DFT results

* Rb₃CaMgSbO₆ (space group C2): HSE06 calculated bandgap energy 4.5 eV
* Sr₂HgWO₆ (space group I4/m): HSE06 calculated bandgap energy 3.3 eV
* CaSiN₂ (space group Pna2₁): evGW0 calculated bandgap energy 5.7 eV [lab value: CaSiN2 (Pbca): optical gap = 4.5 eV (at an unstated temperature, by diffuse reflectance)]
* MgZrF₆ (space group Fm3̄m): r²SCAN0 calculated bandgap energy 10.6 eV
* Sr2LuSbO6 (space group I4/m): r²SCANh calculated bandgap energy 5.5 eV
* ThCI (space group C2/m): r²SCAN calculated bandgap energy 0.0 eV
* Na₃Au₂O₄F (space group C2/m): DD-r²SCANH with spin-orbit coupling calculated bandgap energy 4.3 eV
* cubic K2TeBr6 (space group Fm-3m): DD-r²SCANH with spin-orbit coupling calculated bandgap energy 3.0 eV [lab value: K2TeBr6 (P21/c): optical gap = 2.17 eV (optical)]
* pyrite-type MnTe₂: HSE06 calculated bandgap energy 0.5 eV
* Cs₂I₃ (space group P3̄m1): HSE06 calculated bandgap energy 2.8 eV
* CsGeCl₃ (space group Ama2): HSEsol calculated bandgap energy 4.7 eV
* Rb₂Pb₂TeSe₂ (space group C2/c): r²SCAN+rVV10 calculated bandgap energy 1.4 eV
* Li2SnS3 (space group C2/m): HSE06 calculated bandgap energy 2.3 eV [lab value: Li2SnS3 (monoclinic, C2/c): band gap = 2.38 eV]
* ScTiFe₂ (space group Fm3̄m): r²SCAN calculated bandgap energy 0.0 eV
* Rb₂TiI₆ (space group Fm3̄m): an optimally tuned hybrid with spin-orbit coupling calculated bandgap energy 2.5 eV
* Cs₂MgVCl₆ (space group P3̄m1): r²SCAN+U calculated bandgap energy 3.5 eV
* RbBiP₂S₆ (space group P2₁): HSE06 calculated bandgap energy 3.2 eV
* SrMn₄Bi₅ (space group P6₃/mmc): r²SCAN calculated bandgap energy 0.0 eV
* claudetite II (As₂O₃): HSE06 calculated bandgap energy 4.5 eV [lab value: band gap = 4.0 eV (monoclinic)]
* GeAs4Te7 (space group P-1): rev-vdW-DF2 calculated bandgap energy 0.0 eV
* K2Sn2BiSb (space group P3m1): HSE06 calculated bandgap energy 0.3 eV
* BiO₂ (space group C2/c): an optimally tuned hybrid with spin-orbit coupling calculated bandgap energy 2.1 eV [lab value: optical gap = 2.0 eV (at an unstated temperature)]
* Ca₃AlSb₃ (space group Cmce): HSE06 calculated bandgap energy 0.9 eV [lab value: Ca3AlSb3 (Pnma): band gap = 0.65 eV]
* KAlTiO₄ (space group P3̄): r²SCAN calculated bandgap energy 5.3 eV